Computed values

half-Heusler YNiSb
functional: PET-OMat-S (machine-learned potential)
volume per atom: 21.4 Å3/atom
experiment: volume 20.96 Å³/atom (diffraction)

Li2CaTiO4 (space group I-42m)
functional: MACE-MPA-0 (machine-learned potential)
volume per atom: 11.7 Å3/atom

Pt3CuAl2 (space group P3m1), biaxial ε∥ = +1.2%, (0001) plane
functional: r2SCAN
volume per atom: 14.9 Å3/atom

MgHf2C (space group P63/mmc)
functional: MS-B86bl
volume per atom: 18.3 Å3/atom